First-principles data

Q: What does HISS give for RbBrCl2 (R-3m, #166)?
A: The calculated band gap is 4.41 eV.

Task: estimate the hybrid DFT (HSE06) result for Fe3Al2Pb (P-6m2, #187).
Answer: calculated band gap 0.00 eV

Task: estimate the B1WC result for IrSiS (P21/c).
Answer: calculated band gap 1.98 eV

Q: What does SCAN give for In3GaP3Bi (Pmm2, #25)?
A: The calculated band gap is 0.00 eV.

Task: estimate the DD-r2SCANH result for MgZnSeTe (R3m, #160).
Answer: calculated band gap 3.08 eV

Task: estimate the rVV10 result for AsF3 (Pna21) (at 3 GPa).
Answer: calculated band gap 4.82 eV

Q: What does TM give for RbCdYF6 (P312) (on the lattice of RbCdBiF6)?
A: The calculated band gap is 5.03 eV.

Q: What does EV93 give for chalcopyrite silver aluminium sulfide (biaxially strained by +1.2% in the (001) plane)?
A: The calculated band gap is 2.61 eV.
As measured, AgAlS2 (I-42d) has a band gap of 3.19 eV (the energy of the direct band-edge exciton, at 300 K, by thermoreflectance spectroscopy, on a single crystal).

Task: estimate the HISS result for MgZrCuZn (F-43m, #216).
Answer: calculated band gap 0.00 eV

Task: estimate the DFT (r2SCAN) result for Ba2In2O5 (Ima2) (+1.2% uniaxial strain along [100]).
Answer: calculated band gap 1.35 eV
Experiment gives Ba2In2O5 (Ima2) an optical gap of 2.94 eV (at an unstated temperature, by diffuse reflectance spectroscopy, on a polycrystal).

Q: What does hybrid DFT (HSE06) give for W2InGaO8 (Imm2, #44) (P = 6 GPa)?
A: The calculated band gap is 0.00 eV.

Q: What does hybrid DFT (HSE06) give for FrAu2CuS2 (C2/m, #12)?
A: The calculated band gap is 2.19 eV.

Task: estimate the hybrid DFT (HSE06) result for Sc2S3 (scandium sesquisulfide) (C2/m, #12) (uniaxial strain ε = -0.75% along [010]).
Answer: calculated band gap 2.03 eV
In the lab, unstrained Sc2S3 (Fddd) shows a band gap of 2.8 eV.

Task: estimate the hybrid DFT (HSE06) result for rutile GeO2 (P42/mnm) (+1.5% shear strain between [001] and [110]).
Answer: calculated band gap 3.82 eV
In the lab, unstrained GeO2 (rutile, P42/mnm) shows a band gap of 4.68 eV (10 K, optical absorption).

Task: estimate the DFT-LDA result for Mg2ZrLi (P4/mmm, #123).
Answer: calculated band gap 0.00 eV

Q: What does DFT (r2SCAN) give for Ti4NbVSi4 (P4/m, #83)?
A: The calculated band gap is 0.00 eV.